Calculated properties

formula	symmetry	case	lab value	method	remark	result
cubic tin carbide(001) slab	Fm-3m	9.5 Å film	-	GGA-PBEsol	-	work function 4.21 eV
TiWTaC3	P3m1	(11-20) surface, 4.6 Å film	-	GGA-PBEsol	-	work function 4.27 eV
monoclinic CoNiAl2	P21	-	-	GGA-PBE	-	lattice constant a 4.618 Å; lattice constant b 4.612 Å; lattice constant c 4.623 Å; density 5.788 g/cm³; mean distance to the nearest neighbour 2.405 Å; β of the conventional cell 90.23 °
rhombohedral Y3Pd4	R-3	Au substitutional on Pd (site 2 of 3), 1 in 16	-	GGA-PBEsol	-	substitution energy 0.16 eV
cubic PtGa(110) slab	P213	3.5 Å film	-	MACE-MPA-0 (machine-learned potential)	-	surface energy 0.99 J/m2
Ti4CN3	R-3m	(11-20) surface, 6.0 Å film	-	GGA-PBEsol	-	density of states within about 0.2 eV of the Fermi level 0.499 states/eV per atom
tetragonal ordered AlP0.2As0.8	I-4	-	-	GGA-PBEsol	without LO-TO splitting	highest zone-center phonon 406 cm-1
ScInAlGaN4	Pm	-	-	RPBE	doubtful: it includes the strain energy of another functional's geometry	energy of mixing from ScInGa2N4 and ScInAl2N4 in the Pm structure -1.003 meV/atom
trigonal MgCd2Zn3O6(10-10) slab	P31m	10.2 Å film	-	r²SCAN	-	electron affinity 4.35 eV
hexagonal NaHg2(10-10) slab	P6/mmm	9.0 Å film	-	r²SCAN	doubtful: it includes the strain energy of another functional's geometry	surface energy 0.51 J/m2
monoclinic ZrSn2Se6	C2/m	2D sheet, 1 layer	-	PBE+D3(BJ)	-	mean distance to the nearest neighbour 2.708 Å; height between the outermost atoms 3.240 Å; lattice constant a 3.799 Å; lattice constant b 19.89 Å
wurtzite cadmium(II) sulfide(10-10) slab	-	7.2 Å film	-	SevenNet-l3i5 (machine-learned potential)	-	surface energy 0.30 J/m2
Co	Im-3m	-	Co (Fm-3m): volume = 11.13 Å³/atom (291 K, diffraction)	MEAM (force field)	-	volume 11.1 Å³/atom
orthorhombic InGa2Sb3(010) slab	Imm2	20.2 Å film	-	HSE	-	electron affinity 3.98 eV
orthorhombic YAlGe(100) slab	Cmcm	4.1 Å film	-	GGA-PBE	-	surface energy 1.14 J/m2
w-boron nitride(11-20) slab	-	6.4 Å film	-	GGA-PBE	-	ionization potential 6.47 eV
monoclinic Ta6NbRu5Cu2	Pm	neutral Ru vacancy (site 1 of 5), 28-atom cell, from the pure elements	-	GGA-PBEsol	-	formation energy 2.35 eV
monoclinic ordered MoS1.5Se0.5	C2/m	2D sheet, 1 layer	-	PBE+D3(BJ)	-	calculated smallest direct gap 1.685 eV
rock-salt TiN	Fm-3m	(001) surface, 4.2 Å film	-	WC	doubtful: it includes the strain energy of another functional's geometry	surface energy 1.58 J/m2
lautite (CuAsS)	-	(010) surface, 3.8 Å film	-	GGA-PBE	-	mean distance to the nearest neighbour 2.236 Å; distance between the film's outermost nuclei 2.191 Å; shortest distance between two atoms 2.216 Å
monoclinic Hf2SnS3Se3	Cm	2D sheet, 1 layer	-	PBE+D3(BJ)	-	electron affinity 5.45 eV
monoclinic ZrInC2	P2/m	-	-	PET-OMAD-S (machine-learned potential)	-	formation energy 0.39 eV/atom
rhombohedral VCoNiSi3(11-20) slab	R3m	7.6 Å film	-	PET-OMat-S (machine-learned potential)	-	surface energy 1.93 J/m2
RbO3Br	R3m	(11-20) surface, 12.3 Å film	-	PBE0@PBE	-	calculated smallest direct gap 6.442 eV